DFT results

- GeTc2O6 (No. 162): DFT (r2SCAN) largest atom-resolved magnetic moment 1.06 μB, magnetization 0.00 T, ferromagnetic stabilization energy relative to the lowest competing magnetic order -57 meV per magnetic atom
- Mo4Fe4GeSi3 (Pmn21), (100) surface: DFT (r2SCAN) surface energy per unit area 2.56 J/m²
- manganese iridium oxide MnIr2O5 (No. 12): r2SCAN+U (remark: the magnetic order is undecided) magnetic moment 0.45 μB per atom
- CuMgCdInSe4 (No. 7): r2SCAN+rVV10 shear modulus G 18 GPa, Young's modulus 49 GPa
- cesium copper magnesium fluoride Cs3Cu5Mg3F24 (No. 8): r2SCAN+U spin-spiral twist rate q 450 ° per nm, spin-spiral wavelength λ 8 angstrom, deviation from collinearity of the nearest mutually rotated spins in the spin spiral 67 degrees
- copper cobalt selenide CuCo2Se3 (No. 164): r2SCAN+rVV10 magnetic moment 0.00 μB per atom
- MgSiO3 (magnesium metasilicate) (No. 51): DFT (r2SCAN) calculated bandgap energy 4.77 eV; vs expt.: MgSiO3 (enstatite, Pbca): band gap 8.8 eV (300 K, normal-incidence specular reflectance)
- yttrium platinum arsenide Y2PtAs2 (No. 186), compare: mixture: LDA against the same mixture relaxed again LDA energy relative to the mixture of competing phases 29 meV/atom
- β-MoB2 (R-3m): DFT (r2SCAN) atomic volume 9.1 Å³/atom; vs expt.: MoB2 (P6/mmm): volume 8.36 Å³/atom (diffraction)
- LiO2 (lithium superoxide) (No. 61): DFT (r2SCAN) (remark: the magnetic order is undecided) largest atom-resolved magnetic moment 0.31 μB, magnetization 0.00 T, ferromagnetic stabilization energy relative to the lowest competing magnetic order 0.0 meV per magnetic atom
- BeB2O4 (No. 7): DFT (r2SCAN) bulk modulus B0 210 GPa
- Ba3Ni3As4 (Imm2): DFT (r2SCAN) atomic volume 23.7 Å³/atom
- YBi2SbTe6 (No. 6): r2SCAN+rVV10 atomic volume 34.6 Å³/atom
- (10-1)-oriented LiGaSiSe4 surface (No. 7): DFT (r2SCAN) (remark: may be polar) surface energy per unit area 0.46 J/m²
- KGaO2 (potassium metagallate) (No. 146): DFT (r2SCAN) magnetic moment 0.00 μB per atom
- magnesium molybdenum oxide Mg4Mo2O9 (No. 15): r2SCAN+U density 4.51 g/cm³, energy relative to the most stable decomposition products 41 meV/atom
- Ca3TiOS4 (P4/mmm): DFT (r2SCAN) magnetic moment 0.00 μB per atom
- La3Ag3Al2 intermetallic (No. 11): DFT (r2SCAN) enthalpy of formation -0.38 eV per atom
- potassium vanadium selenide KV6Se8 (No. 1): r2SCAN+rVV10 density 5.37 g/cm³, energy relative to the most stable decomposition products -2 meV/atom, atomization energy per atom 4.57 eV per atom
- Zn3Be2SiP2Se4 (No. 8): DFT (r2SCAN) density 4.36 g/cm³, energy relative to the most stable decomposition products 77 meV/atom, atomization energy per atom 3.45 eV per atom
- Fe4Ge3F24 (No. 148): r2SCAN+U+rVV10 largest atom-resolved magnetic moment 4.08 μB, magnetization 0.32 T, ferromagnetic stabilization energy relative to the lowest competing magnetic order -67.2 meV per magnetic atom
- FeRhAl2 intermetallic (No. 123), plane: (0 0 1), along: 1 0 0: DFT (r2SCAN) ideal shear strength (ISS) 18.1 GPa, critical shear strain γc at peak stress 20 %
- zirconium tantalum germanide ZrTa2Ge3 (No. 14): DFT (r2SCAN) density 10.58 g/cm³, energy relative to the most stable decomposition products 83 meV/atom, atomization energy per atom 6.02 eV per atom
- TiSi2N4 (P-3m1): DFT (r2SCAN) atomic volume 10.4 Å³/atom